Crystal	Symmetry	System	Functional	Remark	Highest zone-center phonon frequency [cm⁻¹]	experiment
CuTe₂Br	-	freestanding sheet, in the unit cell of CuTe₂Cl	PBEsol	without LO-TO splitting	190	-
trigonal Ga₂AlAs₃	P3m1	+2% strain along the [11-20] axis, no transverse cell relaxation	PBEsol	without LO-TO splitting	357	-
Ca3Cu3SbPAs	P-6	-	MACE-MPA-0 (machine-learned potential)	without LO-TO splitting	254	-
cubic lanthanum aluminate	-	-	PET-MAD-S 1.6 (machine-learned potential)	without LO-TO splitting	653	-
rock-salt CaSe	Fm-3m	-	PBEsol	without LO-TO splitting	182	highest zone-centre phonon = 168 cm⁻¹ (single crystal, infrared reflection)
rhombohedral HfSiCN	R3m	-	PBEsol	without LO-TO splitting	726	-
monoclinic Y₃AlO₆	Cm	-	MACE-MPA-0 (machine-learned potential)	without LO-TO splitting	750	-
hexagonal ZrSiC₂	P6₃mc	-2.25% strain along the [0001] axis, no transverse cell relaxation	r2SCAN	without LO-TO splitting	858	-
WTiC2	P3m1	-	PET-OMat-S (machine-learned potential)	without LO-TO splitting	718	-
ScGaAl2N4	Pm	+4.5% biaxial strain in the (010) plane, other dimensions held	PBEsol	without LO-TO splitting	651	-
Si2GeSn	P-4m2	+2% biaxial strain in the (001) plane	GFN1-xTB (tight binding)	without LO-TO splitting	344	-
tetragonal Zr₄CoAg	I422	-	EAM (force field)	without LO-TO splitting	262	-
SiC	Pmma	-	PET-OMAD-S (machine-learned potential)	doubtful: it relaxed to a cell whose proportions differ from the given one's by over 8%; without LO-TO splitting	935	SiC (3-layer polytype, F-43m): highest zone-centre phonon = 795 cm⁻¹ (Raman)
1T-hafnium diselenide	-	-	optB88-vdW	without LO-TO splitting	208	-
tetragonal SrIn₂Ag	P4/mmm	+3% strain along the [100] axis, no transverse cell relaxation	PET-OMat-S (machine-learned potential)	without LO-TO splitting	119	-
tetragonal Pb₂ZrSnO₆	I4mm	-	SevenNet-l3i5 (machine-learned potential)	without LO-TO splitting	745	-
trigonal W₂Mo	P-3m1	ε_biax = +1.5% in the (0001) plane, all other strains zero	EAM (force field)	without LO-TO splitting	230	-
monoclinic Y₂ScInN₄	C2/m	-	PET-MAD-S 1.6 (machine-learned potential)	without LO-TO splitting	577	-
ordered Sn₀.₅Ge₀.₅Se₂	-	freestanding sheet	PBE	without LO-TO splitting	273	-
SiO2	P6522	+1.5% uniaxial strain along [0001], other dimensions held	PBEsol	without LO-TO splitting	1219	unstrained SiO2 (P42/mnm): highest zone-centre phonon = 966.2 cm⁻¹ (Raman)
ScCl3	R-3	+1.5% biaxial strain in the (0001) plane	PBE+D3(BJ)	without LO-TO splitting	341	-
monoclinic InLiO	C2/m	-	SevenNet-0 (machine-learned potential)	without LO-TO splitting	609	-
beta-tin	-	under biaxial strain of +1% in the (001) plane	PET-MAD-S 1.6 (machine-learned potential)	without LO-TO splitting	109	unstrained Sn (beta-Sn, body-centred tetragonal, I41/amd): highest zone-centre phonon = 125.1 cm⁻¹ (300 K, Raman scattering)
cubic VCr₂Sn	Fm-3m	-	LDA	doubtful; without LO-TO splitting	266	-
hexagonal tungsten dinitride	P6₃/mmc	-	PBE	without LO-TO splitting	1093	-
cubic PtNiSi	F-43m	-	LDA	without LO-TO splitting	285	-
Ru2Pd2GeSi3	Pm	-	PET-OMat-S (machine-learned potential)	without LO-TO splitting	377	-
trigonal ordered PbBr₀.₅I₁.₅	P3m1	-	PBE+D3(BJ)	without LO-TO splitting	130	-
tetragonal AuLi₂AsO₄	P-42m	-	PBEsol	without LO-TO splitting	744	-
arsenic triselenide	-	freestanding sheet, uniaxial ε = -0.8% along the shortest lattice translation	PET-MAD-S 1.6 (machine-learned potential)	doubtful: it relaxed to a cell whose proportions differ from the given one's by over 8%; without LO-TO splitting	285	-
zinc-blende cadmium oxide	-	-	PBEsol	without LO-TO splitting	333	CdO (rocksalt, Fm-3m): highest zone-centre phonon = 262 cm⁻¹ (infrared measurements)
rock-salt HfN	Fm-3m	-	optB88-vdW	without LO-TO splitting	494	-